rVV10 gives Ge2MnSe4 (R-3m, #166) (remark: doubtful: two programs disagree under rVV10) a spin polarization P close to the Fermi level of 15.73 %.

PBEsol gives Li2SiTeO6 (R3, #146) a C13 of 13.48 GPa, a C33 of 106.5 GPa, a C44 of 12.30 GPa and a Voigt-Reuss-Hill Poisson ratio ν_VRH of 0.302.

LDA gives GaAl3N2P2 (Pm, #6) a conduction-band effective mass of 0.25 m₀.

PET-OMat-S (machine-learned potential) gives ScAu4Sn (P6/mmm, #191) a bulk modulus K of 93 GPa.

LDA gives OsIn3 (P42/mnm) a calculated direct band gap of 0.624 eV.

r²SCAN+rVV10 predicts that Mg2CoZn2Hg (C2/m) has an average DOS within approximately ±0.2 eV of the Fermi level of 0.467 states/eV per atom.

r2SCAN predicts that SrZn5 (F-43m, #216) has a direction-averaged ω_p of 6.706 eV and a directionally averaged resistivity–mean free path product of 11.00 10⁻¹⁶ Ω m².

GW (G0W0 from HSE06) gives ScPO4 (P21/c) a calculated direct band gap of 6.066 eV.

HSE06 predicts that layered hexagonal MgMoN2 has a calculated direct band gap of 2.444 eV.

Measurements on PbO2 (β, P42/mnm) find an optical gap of 1.7 eV. HISS+SOC gives pyrite-type PbO2 (Pa-3) a calculated electronic band gap of 0.9 eV.

PET-MAD-S 1.6 (machine-learned potential) gives β-cobalt aluminide (+2.4% shear strain between [110] and [001]) a lowest optical-branch frequency at the BZ center (negative for an imaginary mode) of 338.1 cm^-1.

PET-OMAD-S (machine-learned potential) predicts that AlGa3S4Te2 (Cm, #8) has a transverse sound velocity v_t of the polycrystalline aggregate of 2.172 km s⁻¹ and an elastic Debye temperature θ_D of 244.2 K.

LAK predicts that TaW4Mo (P-3m1, #164) has an average DOS within approximately ±0.2 eV of the Fermi level of 0.309 states/eV per atom.

PBEsol predicts that In3Ga2As2Sb3 (R3m) has a cell volume per atom of 30 Å3/atom.

Experimentally, unstrained TiSi (orthorhombic, Pnma) has a resistivity of 63 μΩ cm. PBEsol predicts that B27 titanium monosilicide (+0.5% biaxial strain in the (001) plane) has a ρ(300 K) of 20 micro-ohm cm.

HSE06 predicts that WRu3N4 (Cmm2, #35) has an average DOS within approximately ±0.2 eV of the Fermi level of 0.212 states/eV per atom.

HSE03 gives Hf4Sn2Bi3Sb3 (Fmm2) an average DOS within approximately ±0.4 eV of the Fermi level of 0.325 states/eV per atom and a ΔH_mix relative to Hf2SnSb3 (P-4m2) and Hf2SnBi3 (P-4m2) of 28.43 meV per atom.

PBEsol predicts that BaPbBO3Br (P3) (+2.4% biaxial strain in the (0001) plane) has a lowest optical-branch frequency at the BZ center (negative for an imaginary mode) of 51.95 cm^-1, an average high-frequency dielectric constant of 3.432, an isotropically averaged refractive index n(λ → ∞) of 1.853 and a birefringence Δn (n_e − n_o) of -0.045.

optB88-vdW predicts that SnHgSe2 (P63mc, #186) (remark: doubtful: it includes the strain energy of another functional's geometry) has a heat of formation of -0.1 eV per atom.

r2SCAN gives AlB2-type zirconium diboride (+4.5% shear strain between [0001] and [1-100]) a lowest optical-branch frequency at the BZ center (negative for an imaginary mode) of 416.7 cm^-1, an EPC constant λ of 0.128 and an average distance an electron travels between collisions at 300 K of 45.59 nm.

In experiments on CdSe (P63mc), the volume is 28.05 Å³/atom (diffraction). mBEEF gives wurtzite cadmium selenide a cell volume per atom of 29 Å3/atom.

PET-OMat-S (machine-learned potential) predicts that PtRhB2 (F222) has a maximum zone-centre phonon frequency ω_max of the modelled cell of 802.5 cm^-1.

PBEsol+DMFT predicts that rhombohedral BiFeO3 (R3c) (-1% uniaxial strain along [0001]) has a maximum long-time d-shell magnetic moment in the paramagnetic phase of 4.684 μ_B and a largest instantaneous d-electron local moment of 4.713 μ_B.

r2SCAN predicts that MgAg2SiTe4 (I-42m) (-1% biaxial strain in the (100) plane) has a lowest optical-branch frequency at the BZ center (negative for an imaginary mode) of 32.62 cm^-1.